Compound	Space group	System	Theory	Remark	Result	measured
MgMnRu₄Ga₂	P4/mmm, no. 123	at 2.5 GPa	PET-OMat-S (machine-learned potential)	-	mean atomic volume 14 Å³ per atom	-
TiSeO	P3₁, no. 144	on the lattice of GeSeO	GLLB-SC	-	reciprocal of the direction-averaged inverse hole effective mass 1.121 m₀	-
Co₄Ag₃	I4/mmm, no. 139	-	EAM (force field)	-	mean atomic volume 14 Å³ per atom	-
Ca₂Ga₂O₅	Ima2, no. 46	-2.4% uniaxial strain along [010]	DFT-PBEsol	-	mean atomic volume 12 Å³ per atom	-
In₄N₂PSb	Amm2, no. 38	-	PET-MAD-S 1.6 (machine-learned potential)	without LO-TO splitting	highest-frequency Γ mode without LO–TO splitting 438 cm^-1	-
orthorhombic copper cadmium germanium sulfide	-	+1% biaxial strain in the (010) plane	DFT-PBEsol	-	strain energy 1.491 meV per atom; avg. in-plane stress (+ = tension) 1.316 GPa	-
CdPbP₂	P4̄m2, no. 115	-	BLYP	-	mean atomic volume 30 Å³ per atom	-
AgCu₃Zn₄	P4/mmm, no. 123	-1.5% uniaxial strain along [001]	DFT-r2SCAN	-	mean atomic volume 13 Å³ per atom	-
Y2Si2O7	P21/m	+1% biaxial strain in the (001) plane	DFT-HSE06	-	theoretical electronic band gap 7.0 eV	-
TaCr2BC	Pmc21	on the lattice of TaMo2BC	DFT-r2SCAN	-	density of electronic states g(E) within roughly 0.2 eV on either side of the Fermi level 0.620 states/eV per atom; spin polarisation near the Fermi level 40.75 %; maximum local spin moment 1.705 μB	-
lead(II) zirconate (PbZrO₃)	P2₁/m, no. 11	+2.4% uniaxial strain along [010]	SCAN0	-	theoretical min. direct gap 5.114 eV	-
Sc3CoPt2	P4/mmm	at 8 GPa	DFT-PBEsol	-	density of electronic states g(E) within roughly 0.2 eV on either side of the Fermi level 0.618 states/eV per atom; spin polarisation near the Fermi level -6.41 %	-
KGdRu2O6	P4/mmm	-	SevenNet-l3i5 (machine-learned potential)	-	compression modulus 177 GPa	-
Ga4SeTe5	Imm2	-	SevenNet-l3i5 (machine-learned potential)	-	minimum optical phonon frequency ω_min at the Γ point (imaginary modes negative) -98.88 cm^-1	-
molybdenum iron boride (Mo₂FeB₂)	P4/mbm, no. 127	+2.4% biaxial strain in the (110) plane	SevenNet-l3i5 (machine-learned potential)	-	strain energy 17.59 meV per atom; avg. in-plane stress (+ = tension) 10.73 GPa	-
Lu2CN2O2	P63/mmc	on the lattice of In2CN2O2	MACE-MPA-0 (machine-learned potential)	-	arithmetic mean of the Voigt and Reuss shear moduli 53.27 GPa; E_VRH 143.7 GPa; elastic modulus C11 230.5 GPa; elastic modulus C12 131.9 GPa; elastic modulus C13 99.19 GPa; elastic modulus C33 308.1 GPa	-
Y₂Co₂In	Immm, no. 71	-	DFT-r2SCAN	-	ΔHf -0.3 eV per atom	-
PdTeO₃	P2₁/m, no. 11	+2% biaxial strain in the (001) plane	evGW0@PBEsol	-	photon energy at which the absorption coefficient reaches 10 μm⁻¹ 3.003 eV; R(589 nm) 17.98 %; refractive index at a wavelength of 589 nm 2.472; extinction coefficient κ (λ = 589 nm) 0.001; refractive index at a wavelength of 193 nm 2.207; extinction coefficient κ (λ = 193 nm) 1.225	-
Pt5Al7	Amm2	-	MACE-MPA-0 (machine-learned potential)	-	mean atomic volume 15 Å³ per atom	-
beta-indium(II) selenide	-	+3.6% shear strain between [1-100] and [11-20]	evGW@r2SCAN	-	theoretical electronic band gap 1.5 eV	InSe (P63/mmc): band gap 1.34 eV (as the energy of the lowest free exciton, at 17 K, by optical absorption, on a single crystal)
MnNi₅	Imm2, no. 44	on the lattice of MnPd5	DFT-r2SCAN	-	net magnetization 0.6 Bohr magnetons per atom	-
krypton (Kr)	P6₃/mmc, no. 194	+2% uniaxial strain along [1-100], other dimensions held	r2SCAN+D3(BJ)	-	CBM effective mass 0.48 m₀	unstrained Kr (solid, Fm-3m): electron mass 0.5 m_e (from Wannier series of methyl iodide impurity, impurity absorption spectra)
Fe₄Ni₂GaGe	P4̄m2, no. 115	-	MACE-MPA-0 (machine-learned potential)	-	compression modulus 172 GPa	-
GdOCl	P4/nmm	-	DFT-PBEsol	-	ΔHf -3.2 eV per atom	formation enthalpy -979 kJ/mol (298 K)